{"compound": "Pd", "method": "rev-vdW-DF2", "volume [Å³ per atom]": 15.0, "measured": "volume 14.71 Å³/atom (diffraction)"}
{"compound": "zinc-blende CuCl", "space_group": "F-43m", "method": "r²SCAN0", "volume [Å³ per atom]": 19.7, "measured": "volume 19.90 Å³/atom (diffraction)"}